We ran GGA-PBE on Ga2PAs [Ima2] and found that its volume per atom is 22 A^3/atom.
We ran PET-OMat-S (machine-learned potential) on rhombohedral Li3Os3PdO8 [R-3m, rhombohedral] and found that its single-crystal elastic constant C11 is 36.76 GPa, its single-crystal elastic constant C12 is 136.4 GPa, its single-crystal elastic constant C13 is 74.56 GPa, its single-crystal elastic constant C33 is 131.2 GPa and its single-crystal elastic constant C44 is 14.18 GPa.
When monoclinic Ca2In2O5 [C2/c, monoclinic] is calculated with LDA, the hole conductivity effective mass (directional harmonic mean) is 0.674 m_0 and the total energy with respect to the Ima2 structure is 74.26 meV atom⁻¹.
We ran GLLB-SC on CdZnSiTe4 [Ama2] (remark: doubtful) and found that its electron band mass is 0.69 m_0.
When orthorhombic Co2P [Pnma, orthorhombic] (+2.4% biaxial strain parallel to (100)) is calculated with GGA-PBEsol, the strain-induced change in total energy is 11.28 meV atom⁻¹ and the half-trace of the in-plane stress tensor (compression negative) is 6.874 GPa.
When cubic In2Cu [Fm-3m, cubic] (under a pressure of 20 GPa, starting symmetry I4/mmm) is calculated with LDA (remark: doubtful: it includes the strain energy of another functional's geometry), the enthalpy relative to the Fm-3m phase is -0.01 meV atom⁻¹.
We ran GGA-PBEsol on WZ InP (under uniaxial strain of +3% in the [0001] direction) (remark: without LO-TO splitting) and found that its top zone-centre optical mode is 315 cm⁻¹. When unstrained InP (zincblende, F-43m) is measured, the highest zone-centre phonon is 308.2 cm⁻¹ (4.2 K, quoted from earlier work).
When a sheet of In3Ga5Se8 (+2% biaxial strain in its plane) is calculated with LDA, the electron band mass is 0.14 m_0.
We ran LDA on hexagonal Zr4CdAlC2 [P-6m2, hexagonal] (+0.75% biaxial strain parallel to (0001)) and found that its D(E) averaged from about 0.2 eV below to about 0.2 eV above EF is 0.606 states/eV per atom.
When monoclinic Hf2S2SeTe [Pm, monoclinic] (under uniaxial strain of -0.5% in the [010] direction) is calculated with PBE+D3(BJ), the volume per atom is 24 A^3/atom.
When CoNi5O6 [P-3m1] (-1.2% biaxial strain in the (0001) plane) is calculated with AM05, the magnetic moment is 0.1 μ_B/atom.
When Li2SbAsO6 [R-3] (R-3 order with 0% unlike pairs) is calculated with SevenNet-l3i5 (machine-learned potential), the configurational energy (R3 ordering taken as zero) is 20.63 meV atom⁻¹.
When orthorhombic MoTe2 [Pnnm, orthorhombic] is calculated with PET-OMat-S (machine-learned potential), the formation enthalpy is -0.1 eV/atom. Measurements on MoTe2 (P21/m) find a formation enthalpy of -84 kJ/mol (powder, 298.15 K, quoted from O'Hare and Hope).
When orthorhombic LaTaO4 [Cmmm, orthorhombic] (at the lattice parameters of YTaO4) is calculated with r²SCAN, the ⟨dNN⟩ is 1.995 Å and the ⟨dNN⟩ (La site, 6-fold coordination) is 2.282 Å.
When cubic AgBr [Fm-3m, cubic] (at the lattice parameters of AgCl) is calculated with GGA-PBE, the hole conductivity effective mass (directional harmonic mean) is 0.483 m_0. In the lab, unstrained AgBr (Fm-3m) shows a hole mass of 1.71 m_e (single crystal, polaron mass; one of two values from band anisotropy, cyclotron resonance).
When alpha-Sn is calculated with GGA-PBE, the volume per atom is 37 A^3/atom. Experimentally, it has a volume of 34.19 Å³/atom (diffraction).
When a 2D slab of BiSbTe3 is calculated with r²SCAN, the electron affinity (EA) is 4.3 eV.
When Ruddlesden-Popper Ba2PbO4 [I4/mmm] (+3.6% shear strain between [001] and [110]) is calculated with GGA-PBE, the calculated band gap is 1.2 eV. When unstrained Ba2PbO4 (tetragonal, I4/mmm) is measured, the band gap is 1.7 eV (powder).
When AlN [P-6m2] is calculated with LDA, the energy relative to wurtzite is 782.3 meV atom⁻¹.
We ran GGA-PBEsol on trigonal Ga5AlSb6 [P3m1, trigonal] and found that its volume per atom is 29 A^3/atom.
We ran PET-MAD-S 1.6 (machine-learned potential) on hexagonal HfNbP2 [P6_3mc, hexagonal] and found that its configurational energy (P-6m2 ordering taken as zero) is 1.016 meV atom⁻¹.
We ran GGA-PBE on Hf3O [R-3c] and found that its density ρ is 13.25 g/cc, its ⟨dNN⟩ is 2.249 Å, its unit cell dimension a is 5.583 Å, its length of lattice vector c is 15.36 Å and its ⟨dNN⟩ (Hf site, 2-fold coordination) is 2.249 Å.
We ran GGA-PBE on trigonal Ga2AlN3 [P3m1, trigonal] (17% unlike-species pairs, P3m1 ordering) and found that its volume per atom is 11 A^3/atom.
We ran vdW-DF2 on YInAlN3 [C2/m] and found that its electron band mass is 0.13 m_0.